Simulation summary

formula, symmetry, system, functional, remark, result, experimental value
Ti3MoN2 (titanium molybdenum nitride), "Imm2, orthorhombic", uniaxial [010] strain of +1.5%, r2SCAN, -, atomic volume 12.6 Å³ per atom, -
NaLiBi2Se4 (sodium lithium bismuth selenide), "P4mm, tetragonal", -, PBEsol, -, ΔEf -0.65 eV per atom, -
InPS4, "I-4, tetragonal", -, PBEsol, -, ΔEf -0.39 eV per atom, -
CSi3, "P-4m2, tetragonal", -, GFN1-xTB (tight binding), -, bulk elastic modulus 129 GPa, -
SnSb2Te4, -, freestanding sheet, PBEsol, -, ionization potential (IP) 4.86 eV, -
CoPdGe2 (cobalt palladium germanide), "P21, monoclinic", -3% (001) biaxial strain, PBEsol, -, atomic volume 13.8 Å³ per atom, -
PtNi intermetallic, "R-3m, rhombohedral", -, revTPSS, -, DOS within ~0.2 eV of EF 1.152 states/eV per atom; Fermi-surface average of vF 3.832 10⁵ m/s; spin polarisation near the Fermi level -61.79 %; highest spin magnetic moment among all atomic sites 0.802 Bohr magnetons, "Ni0.5Pt0.5 (alloy, Fm-3m): ordered moment 0.28 μB (for Ni, magnetic diffuse neutron scattering)"
ordered Hf0.25Ti0.75O2, "Pm, monoclinic", -, PET-OMAD-S (machine-learned potential), -, atomic volume 17.4 Å³ per atom, -
CuZr2, I4/mmm, -, PBEsol, -, DOS within ~0.2 eV of EF 0.592 states/eV per atom; Fermi-surface average of vF 4.159 10⁵ m/s, -
La5YO9 (lanthanum yttrium oxide), "R3, rhombohedral", +3.6% (0001) biaxial strain, PBE, -, average electron effective mass 1.25 m_e, -
LaLuAl2O6 (lanthanum lutetium aluminum oxide), "P4/mmm, tetragonal", -, HSE06@PBE, -, computed bandgap energy 4.90 eV, -
PtNi3Si4 (platinum nickel silicide), "Cmc21, orthorhombic", uniaxial [010] strain of +1.6%, PBEsol, -, DOS within ~0.4 eV of EF 0.313 states/eV per atom, -
AuCu2 intermetallic, "I4/mmm, tetragonal", -, PBE, -, DOS within ~0.2 eV of EF 0.299 states/eV per atom; Fermi-surface average of vF 10.39 10⁵ m/s, -
Co2SiWO7, "Cm, monoclinic", -, PET-OMat-S (machine-learned potential), without LO-TO splitting, ω_max(Γ) 998 cm⁻¹, -
ordered Hf0.5Zr0.5Se2, "C2/m, monoclinic", "[010], [001] shear strain component = +6.75%", r2SCAN, -, computed lowest direct band-gap energy E_dir 0.267 eV, -
Ni3PtGeSi3, "Pm, monoclinic", uniaxial [010] strain of +1.2%, PBEsol, -, length of lattice vector a 5.220 Å; b 3.486 Å; cell length c 5.711 Å; crystallographic density Dx 8.435 g/cm3; mean nearest-neighbour distance 2.318 Å; minimum distance from Pt to its nearest neighbors 2.364 Å, -
Co3Al, P-3m1, -, EAM (force field), -, atomic volume 12.2 Å³ per atom, -
ordered W0.5Mo0.5N, "P-3m1, trigonal", -, revPBE, doubtful: it includes the strain energy of another functional's geometry, ΔEf -0.33 eV per atom, -
PdPb2, I4/mcm, -, PBEsol, -, length of lattice vector a 6.875 Å; cell length c 5.813 Å; crystallographic density Dx 12.59 g/cm3; mean nearest-neighbour distance 2.940 Å, "a = 6.849, c = 5.833 Å (CuAl2 type, X-ray diffraction)"
LiLuO2, R-3m, -, PBE0@PBE, -, computed lowest direct band-gap energy E_dir 7.196 eV, -
Y2InGaS6 (yttrium indium gallium sulfide), "P-6m2, hexagonal", at 1.5 GPa, r2SCAN, -, computed bandgap energy 0.74 eV, -
ordered MgS0.6Se0.4, "R3m, rhombohedral", -, PBE, -, average electron effective mass 0.23 m_e, -
Al2B3N3P2, "Cm, monoclinic", at 15 GPa, PBE, doubtful, average electron effective mass 0.50 m_e, -
PbHgSe2 (lead mercury selenide), "R-3m, rhombohedral", at 1.5 GPa, PBE, -, length of lattice vector a 4.238 Å; cell length c 20.34 Å; crystallographic density Dx 8.907 g/cm3; mean nearest-neighbour distance 2.943 Å; minimum distance from Hg to its nearest neighbors 2.908 Å; maximum first-shell bond length around mercury 2.908 Å, -